According to GGA-PBEsol, tetragonal AlCa2NaSe4 (space group I-42m) (remark: without LO-TO splitting) has a highest-frequency Γ mode without LO–TO splitting of 354 1/cm.

At the rev-vdW-DF2 level, WTe2 (space group P63/mmc) shows a theoretical bandgap energy of 0.00 eV. Measurements on WTe2 (1T' monolayer, Pmn21) find a band gap of 0.06 eV (monolayer, film, doped, ARPES).

According to TASK, trigonal CrLiSe2 (space group P-3m1) has a magnetic moment per atom of 0.75 μB/atom.

At the GGA-PBEsol level, cubic IrLiSiZr (space group F-43m) shows a formation energy of -0.84 eV atom⁻¹.